Calculated properties

According to r2SCAN, Sc replacing Hf in NbTiHf2Si8 (#21) (1 in 8) has an a-axis lattice constant of 4.935 Å, a lattice constant b of 8.458 Å, a c lattice constant of 8.705 Å, a mean distance between the dopant and its 10 nearest neighbours of 2.744 Å and a change in average atomic volume of 0.113 %.
At the LDA level, Al5Ag6 (#8) shows an electronic DOS in a window of about ±0.4 eV centered on the Fermi energy of 0.320 states/eV per atom.
According to HSE06, Sn2Ni (#225) has a volume per atom of 20.1 Å³ per atom.
At the HSE06 level, a neutral P vacancy (site 1 of 5) in Ga3Al5P5As3 (Cm) (32-atom cell) (remark: doubtful) shows a net μ_spin per cell of 0.000 Bohr magnetons and a largest on-site spin moment of 0.000 Bohr magnetons.
At the r2SCAN-L level, the (001) facet of VAl2O5 (#63) (14.3 Å film) shows an electronic DOS in a window of about ±0.2 eV centered on the Fermi energy of 0.122 states/eV per atom, a DOS spin polarization near EF of 100 % and a largest on-site spin moment of 1.047 Bohr magnetons.
According to r2SCAN+D3(BJ), S replacing Te in V2Te (#129) (1 in 8) has a substitutional energy of -1.66 eV.
According to PBEsol, Rb replacing Cs in InCs2F5 (#123) (1 in 8) has a substitutional energy of 0.18 eV.
According to LDA, a neutral Se antisite on the Cl site in a sheet of AsSeCl (36-atom cell, from the pure elements) (remark: doubtful: it includes the strain energy of another functional's geometry) has a defect formation energy of 1.48 eV.
At the r2SCAN level, Al replacing Cd in CdNa2STe (#156) (1 in 9) shows a substitutional energy of 0.96 eV.
At the r2SCAN level, Pd6La2B (#166) shows a volume per atom of 17.5 Å³ per atom.
At the HSE06 level, the (110) facet of Ni3Pt5Fe2 (#123) (7.6 Å film) shows a net magnetization of 1.23 μB per atom.
At the HSE06 level, a neutral Bi antisite on the Ca site (site 2 of 2) in Bi5AuCa8 (#82) (28-atom cell) shows a calculated largest gap near EF of 0.276 eV, a calculated energy gap between occupied and unoccupied states of 0.276 eV, a net μ_spin per cell of 1 Bohr magnetons and a largest on-site spin moment of 0.140 Bohr magnetons.
At the HSE06 level, Mo replacing W in WK2Cl4Br2 (#87) (1 in 4) shows a net μ_spin per cell of 8 Bohr magnetons and a largest on-site spin moment of 2.426 Bohr magnetons.
According to PBEsol, a neutral Ti vacancy defect (site 3 of 4) in Ti4GeSb7 (#6) (24-atom cell) has an electronic DOS in a window of about ±0.4 eV centered on the Fermi energy of 0.505 states/eV per atom.
According to HSE06, Zn substituting for Al (site 2 of 6) in Al6BAs7 (R3m) (1 in 24) (remark: doubtful: a missing or small moment may come from starting with too little spin, or none) has a calculated largest gap near EF of 0.912 eV, a calculated energy gap between occupied and unoccupied states of 0.000 eV, a net μ_spin per cell of 0.000 Bohr magnetons and a largest on-site spin moment of 0.000 Bohr magnetons.
According to PBEsol, Co2DyGe2 (#139) has an a-axis lattice constant of 3.909 Å, a c lattice constant of 9.983 Å, a mass per unit volume of 9.266 g/cm³, a mean NN distance of 2.452 Å and a smallest interatomic separation of 2.304 Å. In the lab, it shows a = 3.97, c = 10.08 Å (powder X-ray diffraction).